First-principles data

Crystal; Symmetry; Case; Theory; Remark; Result; measured
stannite-type copper zinc tin sulphide; -; Bi-for-Sn substitution, 1 out of 4; MS2; doubtful: it includes the strain energy of another functional's geometry; substitution energy 1.32 eV; -
ZnP2O6 (zinc metaphosphate); C2/c; -; GGA-PBE; -; "a-axis lattice constant 9.972 Å; unit-cell parameter b 9.123 Å; cell parameter along the c axis 5.023 Å; theoretical density 3.438 g/cm^3; mean nearest-neighbour distance 1.584 Å; β (conventional cell) 109.3 degrees"; "a = 9.734, b = 8.889, c = 4.963 Å (diffraction structure determination, on the paper's own axes); ZnP2O6 (amorphous): density = 2.88 g/cm³ (melt-quenched glass)"
Mo2Co2NiSi4; P3m1; (11-20) slab, d_slab = 7.5 Å; GGA-PBEsol; -; surface energy γ 2.20 J/m^2; -
Sb2AsS2; C2/m; (110) slab, d_slab = 11.0 Å; r²SCAN; doubtful: it includes the strain energy of another functional's geometry; surface energy γ 0.51 J/m^2; -